Within TM, RhHf (Pm-3m, no. 221) is found to have a volume of 17 Å³/atom. In experiments on it, the volume is 16.80 Å³/atom (diffraction).
Within MACE-MPA-0 (machine-learned potential), V2NiAl2B2 (Cmmm) (-2% biaxial strain in the (001) plane) is found to have a volume of 11 Å³/atom.
Within r2SCAN, TaMo6 (Fmmm, no. 69) is found to have a volume of 16 Å³/atom.
Sr2MnWO6 (P21/c, no. 14) (+1.6% isotropic strain within the (100) plane) was studied in PBEsol (remark: not the ground state), where its volume equals 13 Å³/atom. Experiment gives unstrained Sr2MnWO6 (P21/c) a volume of 12.92 Å³/atom (diffraction).
AgAlSiS4 (I-4, no. 82) was studied in PET-OMAD-S (machine-learned potential), where its volume equals 21 Å³/atom.
Within PBEsol, YNi4Cd (F-43m) is found to have a volume of 14 Å³/atom.
Ni4AuIn (C2/m, no. 12) (at 2.5 GPa) was studied in PBEsol, where its volume equals 13 Å³/atom.
Within PBEsol, BaTa2S6 (C2/m, no. 12) (+1% isotropic strain within the (100) plane) is found to have a volume of 27 Å³/atom.
Within CHGNet 0.3.0+D3(BJ) (machine-learned potential), ordered Cd0.6Hg0.4S (Imm2, no. 44) (+1.5% isotropic strain within the (001) plane) is found to have a volume of 26 Å³/atom.
Within HSE06, Zn2LaBiO6 (R-3, no. 148) is found to have a volume of 14 Å³/atom.
Within PET-OMAD-S (machine-learned potential), Mg4S2SeTe (P-4m2, no. 115) is found to have a volume of 26 Å³/atom.
ReWS3Se (P3m1, no. 156) was studied in HSE06+D3(BJ), where its volume equals 17 Å³/atom.
Sn2CdS3 (I4/mmm, no. 139) (I4/mmm atomic arrangement) was studied in r2SCAN, where its volume equals 24 Å³/atom.
Within LDA, C23H11F5O2S2 (P-1, no. 2) (at 1.5 GPa) is found to have a volume of 9 Å³/atom. In the lab, C23H11F5O2S2 (P-1) at ambient pressure shows a volume of 11.21 Å³/atom (293 K, diffraction).
Within r2SCAN, β-MgMoO4 (-2.25% isotropic strain within the (001) plane) is found to have a volume of 13 Å³/atom. In the lab, unstrained MgMoO4 (C2/m) shows a volume of 13.23 Å³/atom (293 K, diffraction).
Within MACE-MPA-0+D3(BJ) (machine-learned potential), Ba4Sr3MgGe4 (Pm, no. 6) (+2.25% isotropic strain within the (001) plane) is found to have a volume of 34 Å³/atom.